Calculated properties

When HfZr$_2$O$_6$ (I4/mmm, #139) (at a pressure of 6 GPa) is calculated with TPSS, the calculated energy band gap is 3.63 eV.
When rutile-type zirconium oxide (in the SnO$_2$ lattice) is calculated with HSE06@PBE, the calculated energy band gap is 5.63 eV. In the lab, unstrained ZrO2 (phase not stated) shows a band gap of 5.8 eV (indirect).
When ZrWTi$_2$N$_4$ (P$\bar{3}$m1, #164) is calculated with GGA-PBEsol, the calculated energy band gap is 0.00 eV.
We ran GGA-PBE on CoPtGeSi (Pm, #6) ((001) biaxial strain, ε = -0.75%) and found that its calculated energy band gap is 0.00 eV.
When Sn3S2Se4 (P-3m1) is calculated with RPBE, the calculated energy band gap is 0.68 eV.
When defect chalcopyrite mercury thiogallate is calculated with GW (G0W0@PBE), the calculated energy band gap is 2.63 eV. Experimentally, HgGa2S4 (I-4) has a band gap of 2.84 eV.
When LiGaTaP$_3$ (Ama2, #40) is calculated with GGA-PBEsol, the calculated energy band gap is 0.00 eV.
When alpha-calcium hydride (shear strain of +2.25% between the [001] and [100] directions) is calculated with PBE0@PBE, the calculated energy band gap is 4.87 eV.
When CaMgOS (R3m) is calculated with GGA-PBE, the calculated energy band gap is 2.09 eV.
When an atomically thin sheet of ZrSSe is calculated with GGA-PBEsol, the calculated energy band gap is 0.40 eV.
When ordered In$_{0.5}$Sc$_{0.5}$N (P3m1, #156) is calculated with HSE, the calculated energy band gap is 1.71 eV.
We ran HSE06+D3(BJ) on ordered Na$_{0.8}$Li$_{0.2}$Br (I4/mmm, #139) and found that its calculated energy band gap is 5.26 eV.